DFT results

Crystal; Symmetry; Case; expt.; Theory; Remark; Result
Pt₂HfSSe₅; -; sheet, +1% uniaxial strain along the shortest lattice vector; -; PW91; doubtful; VBM depth below vacuum 5.60 eV
NbSF₂; P4/mmm; (001) plane strained biaxially by -1.5%; -; DFT (PBEsol); -; average volume per atom 18.7 Å³ per atom
CuCo; Pmm2; (001) plane strained biaxially by +1.5%; -; PET-OMat-S (machine-learned potential); -; average volume per atom 11.5 Å³ per atom
ordered Ge₀.₅Si₀.₅S₂; I4̄; (001) plane strained biaxially by +2%; -; DFT (PBEsol); -; electron effective mass 0.92 mₑ
18R-ZnS; -; -; ZnS (phase not stated): hole mass = 0.57 m_e (average weighted mass); DFT (PBEsol); -; orientationally averaged effective hole mass (harmonic average) 0.385 mₑ
BiYBa₂O₆; P4/mmm; ordered, space group P4/mmm, 67% unlike pairs; -; DFT (PBEsol); -; computed energy gap 0.51 eV
CdZnSe2; P3m1; +1.5% uniaxial strain along [0001]; unstrained CdZnSe2 (alloy, F-43m): band gap = 2.1 eV (experimental value quoted from Adachi's 2009 compilation); PBE0@PBE; -; computed energy gap 2.25 eV
ZrHfBiLiO₆; I4̄; -; -; HSE06@PBE; -; computed energy gap 3.50 eV
Sc2GaAlO6; P-6m2; -; -; DFT (PBE); -; electron effective mass 0.56 mₑ
2H-WSe₂; -; -; WSe2 (2H, P63/mmc): C33 = 52.1 GPa (few layers, 300 K, Raman spectroscopy with linear chain analysis), C44 = 18.6 GPa (few layers, 300 K, Raman spectroscopy with linear chain analysis); GFN1-xTB (tight binding); -; "elastic stiffness coefficient c33 77.24 GPa; elastic stiffness coefficient c44 17.53 GPa; ν_H 0.207"
MnFeNi6; P4/mmm; -2.4% biaxial strain in the (110) plane; -; PW91; -; "average DOS within approximately ±0.2 eV of the Fermi level 0.815 states/eV per atom; spin polarisation in the vicinity of the Fermi level -28.75 %; largest atomic spin magnetic moment 3.226 Bohr magnetons"
Ru₆V₇C₈; P6/m; -; -; DFT (PBE); -; average volume per atom 10.1 Å³ per atom